At the GGA-PBE level, TaWTi2Si4 (space group Pmm2) shows a N(E) within ~0.2 eV of EF of 0.446 states/eV per atom.

According to GGA-PBEsol, Hg4S3Te (space group P3m1) (remark: without LO-TO splitting) has a top zone-centre optical mode of 272 1/cm.

At the PET-OMAD-S (machine-learned potential) level, Mg3Ag13 (space group P4mm) shows an incompressibility of 95 GPa.

At the GGA-PBE level, ScYAlN3 (space group P3m1) shows an electron band mass of 0.29 m_e.

According to MACE-MPA-0 (machine-learned potential), Ag2TaNbO6 (space group R3) has a G_Hill of 39.15 GPa, a Young's modulus (Voigt–Reuss–Hill average) of 106.2 GPa, an elastic constant C11 of 202.0 GPa, an elastic constant C12 of 103.2 GPa, an elastic constant C13 of 82.69 GPa and an elastic constant C33 of 176.9 GPa.

According to GGA-PBE, infinite-layer CaCoO2 (space group P4/mmm) has a magnetic moment of 0.5 μ_B/atom.

When FePt (P4/mmm) is measured, the net moment is 1.7 μB/atom. At the AM05 level, FePt (space group R-3m) shows a magnetic moment of 1.6 μ_B/atom.

Experiment gives BN (hexagonal (h-BN), P63/mmc) a smallest direct gap of 6.4 eV (film, 300 K, photocurrent spectroscopy). At the MS2 level, c-BN (at 3 gigapascals) shows a theoretical smallest direct gap of 9.876 eV.

At the PET-OMat-S (machine-learned potential) level, Ta3S4 (space group C2/m) (uniaxial strain ε = -1% along [100]) shows a cell volume per atom of 17 Å3/atom.

At the r²SCAN level, AuAg7InSn (space group Pm) (+0.8% uniaxial strain along [001]) shows a cell volume per atom of 19 Å3/atom.

According to GGA-PBEsol, ScIn2Al3N6 (space group P3m1) has a hole effective mass (harmonic mean over directions) of 0.580 m_e.

According to r²SCAN, Cu3VSe2S2 (space group Cmm2) ((010) plane strained biaxially by +1.2%) has a lattice parameter along the a axis of 7.709 Å, a b-axis length of 7.823 Å, a unit-cell parameter c of 5.542 Å, a density of 4.607 g/cm3, a ⟨dNN⟩ of 2.271 Å and a minimum first-shell coordination distance d_min of Se of 2.341 Å.

According to EAM (force field), L11 NiCu (space group R-3m) has a cell volume per atom of 11 Å3/atom.

At the GGA-PBE level, ScBiAl2O6 (space group R3) (uniaxial strain ε = -0.8% along [0001]) (remark: without LO-TO splitting) shows a top zone-centre optical mode of 696 1/cm.

At the GGA-PBEsol level, Pb2HfSnO6 (space group P4/mmm) shows a theoretical energy gap of 2.4 eV.

At the vdW-DF-cx level, Pb2CoSe2Te (space group P3m1) shows a N(E) within ~0.2 eV of EF of 0.447 states/eV per atom.

At the GGA-PBE level, PbNi3SnS2 (space group R-3m) shows a lattice parameter along the a axis of 5.526 Å, a unit-cell parameter c of 13.93 Å, a density of 7.656 g/cm3, a ⟨dNN⟩ of 2.365 Å, a minimum first-shell coordination distance d_min of Sn of 2.763 Å and a longest Sn–neighbour distance in the first coordination sphere of 2.763 Å.

At the MACE-MPA-0+D3(BJ) (machine-learned potential) level, InGaSSe (space group P3m1) (+3% biaxial strain in the (0001) plane) shows a ΔE vs. the undeformed cell of 13.73 meV/atom and a mean in-plane stress σ∥ (positive = tensile) of 2.699 GPa.

According to optB88-vdW, IrNiSi2 (space group Pmm2) has a N(E) within ~0.2 eV of EF of 0.281 states/eV per atom and an avg. Fermi velocity vF of 5.491 10⁵ m/s.

According to PBE+D3(BJ), Al8Se7S (space group Cm) has a mean bond length between the Al site and its 4 nearest neighbours of 2.467 Å.

According to TPSS, Ta2NbVO10 (space group Pm) has a theoretical energy gap of 1.5 eV.

According to SCAN, WMo3 (space group P2/m) (uniaxial strain ε = +2.4% along [001]) has a N(E) within ~0.2 eV of EF of 0.504 states/eV per atom and an avg. Fermi velocity vF of 7.778 10⁵ m/s.

Experiment gives unstrained Li3N (P6/mmm) a refractive index of 2.12 (at 589 nm, only one index listed). At the r²SCAN level, α-Li3N ((0001) plane strained biaxially by +2%) shows a lowest q = 0 optical phonon frequency ν_opt (minus sign if imaginary) of 68.89 1/cm, an ε∞ (isotropic average) of 5.128 and a polarization-averaged long-wavelength refractive index of 2.264.

According to rSCAN, a sheet of SnO2 has a theoretical energy gap of 3.4 eV.